DFT results

compound, symmetry, system, functional, volume [Å³/atom], measured
monoclinic ordered Mg0.75Hg0.25Te, Pm, -, r2SCAN+rVV10, 33.7, -
NaLiRaSnSe4, I-4, -, GGA-PBEsol, 28.4, -
tetragonal AgCuAl2Se4, I-42m, -, r2SCAN+D3(BJ)-ATM, 22.8, -
monoclinic Zn3In3As2PTe3, Cm, -, r²SCAN, 28.1, -
trigonal SrInGa, P3m1, -, GGA-PBEsol, 27.4, -
triclinic HgGa2SeTe3, P1, -, GGA-PBEsol, 29.9, -
cubic ZrNi4Ag, F-43m, (001)-plane biaxial strain: +1.2%, r²SCAN, 13.1, -
CuPt3, Pmmm, -, GGA-PBEsol, 14.2, -
Ti3W5, I-4m2, -, PET-OMAD-S (machine-learned potential), 15.6, -
Ra2YBiO6, C2/m, -, r²SCAN, 16.4, -
tetragonal ordered Al0.5Ga0.5P, P-4m2, (3+3) SL, r²SCAN, 20.4, -
monoclinic Li2GeO3 (lithium metagermanate), Cc, -, optB88-vdW, 11.0, Li2GeO3 (Cmc21): volume = 10.66 Å³/atom (diffraction)
monoclinic LaAuTe2, C2/m, -, GGA-PBEsol, 32.1, -
B19 MoRh, -, -, r²SCAN, 14.5, -
tetragonal Mg3TiRh4, P4/mmm, -, TM, 14.5, -
triclinic ZnAl2SeTe3, P1, "ε_[001] = -2.25%, uniaxial", r²SCAN, 29.0, -
tetragonal K2SrMgBi2, P-4m2, -, PBE0, 39.5, -
monoclinic Sn5GeSi3C, Cm, (001)-plane biaxial strain: -3%, PET-OMat-S (machine-learned potential), 24.7, -
tetragonal Ag2NaAsSe4, I-4, -, r2SCAN+D3(BJ), 26.8, -
orthorhombic Ba2Au3Ga, Pmm2, -, HSE, 28.6, -
cubic BaWF6, Fm-3m, "ε_[001] = +1%, uniaxial", vdW-DF3-opt1, 23.7, -
In2LuAlSe6, R3, -, r2SCAN+SOC, 24.7, -
Sn2Ge3Si3, Amm2, -, SevenNet-0 (machine-learned potential), 24.9, -
triclinic InGa3S2Se4, P1, -, HSE, 25.8, -
Ba3Sr3P3ICl2, Cm, -1.2% biaxial strain in the (001) plane, HSE, 34.2, -
trigonal ZrHf2S2Se4, P3m1, -, rVV10, 24.8, -
orthorhombic ZnGaPO, Pca21, -, SevenNet-l3i5 (machine-learned potential), 16.1, -
ZrTiAgCu, P4mm, -, BEEF-vdW, 17.7, -
tetragonal SrRh2B2N, I4/mmm, at 10 gigapascals, optPBE-vdW, 12.2, -
hexagonal SnPbSeTe, P63mc, -, DFT-LDA, 34.9, -
L12 Ni3Fe, Pm-3m, "ε_[110] = -3%, uniaxial", r²SCAN, 10.7, unstrained Ni3Fe (Pm-3m): volume = 11.14 Å³/atom (diffraction)
trigonal Sb2S3 (antimony(III) sulfide), P-3m1, -, HSE06+D3, 24.8, Sb2S3 (Pnma): volume = 24.36 Å³/atom (diffraction)